Simulation summary

| compound | space group | case | method | remark | result | experiment |
|---|---|---|---|---|---|---|
| ordered Zr0.5Ti0.5GeS4 | Immm | - | PBE | - | formation energy per atom -0.65 eV/atom | - |
| FeMnY2O6 | P-6m2 | - | PET-OMat-S (machine-learned potential) | not the ground state | volume 12.9 Å^3/atom | - |
| AgScF4 | R-3m | - | PBE | - | lattice parameter a 3.788 Å; cell parameter along the c axis 19.84 Å; ρ 4.623 g/cm³; mean nearest-neighbour (NN) spacing 2.174 Å | - |
| MoP | P63/mmc | +3% uniaxial strain parallel to [1-100] | r²SCAN | - | strain energy Es 11.39 meV atom⁻¹; uniaxial normal stress (compression negative) 8.328 GPa | - |
| Zn5S4Se | R3m | +0.5% uniaxial strain along [1-100] | PET-OMat-S (machine-learned potential) | - | strain energy Es 0.151 meV atom⁻¹; uniaxial normal stress (compression negative) 0.455 GPa | - |
| Nb2O5 | Pbam | on the lattice of V2O5 | PBEsol | - | mean nearest-neighbour (NN) spacing 1.842 Å; average distance from the Nb site to its 4 nearest neighbors 1.866 Å | - |
| PbInSi | P63/mmc | under an applied pressure of 1 GPa | r²SCAN | - | lattice parameter a 5.153 Å; cell parameter along the c axis 6.308 Å; ρ 8.014 g/cm³; mean nearest-neighbour (NN) spacing 3.035 Å; shortest center-to-vertex distance in the Pb coordination polyhedron 2.975 Å; longest Pb bond length in the first coordination shell 3.367 Å | - |
| monoclinic KO3Cl | - | - | rSCAN | - | hole conductivity effective mass (directional harmonic mean) 6.499 m0 | - |
| KHF2 | I4/mcm | biaxially strained by -1.2% in the (110) plane | LDA | - | lattice parameter a 5.453 Å; cell parameter along the c axis 6.429 Å; ρ 2.714 g/cm³; mean nearest-neighbour (NN) spacing 1.512 Å; shortest center-to-vertex distance in the K coordination polyhedron 2.621 Å; longest K bond length in the first coordination shell 2.639 Å | unstrained KHF2 (F5_2 type, I4/mcm): a = 5.68, c = 6.82 Å; unstrained KHF2 (I4/mcm): density = 2.37 g/cm³ |
| ZnTe | - | biaxially strained by -0.5% in the (001) plane | PBEsol | - | volume 27.6 Å^3/atom | unstrained ZnTe (F-43m): volume = 28.08 Å³/atom (diffraction) |
| W3HfO8 | C2/m | - | PBE | - | electronic DOS in a window of about ±0.4 eV centered on the Fermi energy 0.433 states/eV per atom; Hill shear modulus 118.6 GPa; E_VRH 308.8 GPa | - |
| Sn4Ag3 | I4/mmm | - | revTPSS | doubtful: it includes the strain energy of another functional's geometry | formation energy per atom -0.03 eV/atom | - |
| CrAgRb2F6 | Fm-3m | - | SevenNet-l3i5 (machine-learned potential) | - | volume 17.1 Å^3/atom | - |
| ordered In0.5Al0.5N | Pmc21 | - | PBE | - | formation energy per atom -0.58 eV/atom | - |
| HfSSe | P2/m | - | r2SCAN+D3(BJ) | - | average distance from the Hf site to its 6 nearest neighbors 2.604 Å | - |
| Zr3Si5C8 | P3m1 | - | HSE06 | - | calculated min. direct gap 1.543 eV | - |
| InN | - | - | r2SCAN0 | - | calculated min. direct gap 1.617 eV | band gap = 0.68 eV (300 K, direct) |
| Ce3SnO8 | C2/m | - | PBEsol | doubtful | hole conductivity effective mass (directional harmonic mean) 2.339 m0 | - |
| Mo4Se5Te3 | Pm | -1.5% biaxial strain in the (001) plane | HSE06 | - | calculated bandgap energy 1.13 eV | - |
| Li2TaPO6 | R3 | - | PBE | - | hole conductivity effective mass (directional harmonic mean) 3.443 m0 | - |
| VTa3S10 | P-4 | - | PBEsol | - | ρ 4.896 g/cm³; mean nearest-neighbour (NN) spacing 2.210 Å; lattice parameter a 7.985 Å; cell parameter along the c axis 4.864 Å; avg. 1NN shell distance (S site) 2.273 Å | - |
| Mg2Na2CS | P4mm | biaxially strained by +1.5% in the (001) plane | SevenNet-l3i5 (machine-learned potential) | - | volume 18.6 Å^3/atom | - |
| TaNbC | P3m1 | +3% biaxial strain in the (11-20) plane | PBEsol | doubtful | average band velocity magnitude at EF 2.680 10⁵ m/s | - |
| TiRuO4 | Cmmm | - | PBE | - | lowest zone-center optical phonon frequency (negative if imaginary) -100.2 1/cm | - |